Simulation summary

1. monoclinic Au7AgIn2Sn2 [C2/m]: r2SCAN lattice parameter along the a axis 5.603 Å, cell length b 5.602 Å, cell parameter along the c axis 17.34 Å
2. hexagonal Y4SnN2S [P-6m2], S-site Se, 1 of 4 replaced: SOGGA electronic DOS in a window of about ±0.4 eV centered on the Fermi energy 0.331 states/eV per atom
3. L12 Fe3Ga [Pm-3m], Ga-site Ru, 1 of 8 replaced: PET-OMat-S (machine-learned potential) substitution energy E_sub 1.29 eV
4. TiRh3 [P63/mmc]: SevenNet-0 (machine-learned potential) mean atomic volume 14.4 Å³/atom [lab value: TiRh3 (Pm-3m): volume = 13.96 Å³/atom (diffraction)]